Simulation summary

[WC] spinel zinc thiochromite, under uniaxial strain of -1.5% in the [001] direction, other dimensions fixed: net magnetization = 0.86 μ_B/atom [measured: unstrained ZnCr2S4 (Fd-3m): saturation moment per atom = 0.8571 μB (single crystal, in a saturating field, 1.5 K, pulsed-field magnetisation)]
[r2SCAN+rVV10] hexagonal Br2PPbSc in P-6m2, hexagonal, external pressure of 4.5 GPa (remark: without LO-TO splitting): top zone-centre optical mode = 449 cm-1
[DFT (LDA)] trigonal C4PbSi4Sn in P3m1, trigonal: electronic DOS in a window of about ±0.2 eV centered on the Fermi energy = 0.175 states/eV per atom
[DFT (r2SCAN)] monoclinic Al6N5P in Cm, monoclinic, -1% equibiaxial strain in (001) (remark: doubtful): hole conductivity effective mass (directional harmonic mean) = 0.398 mₑ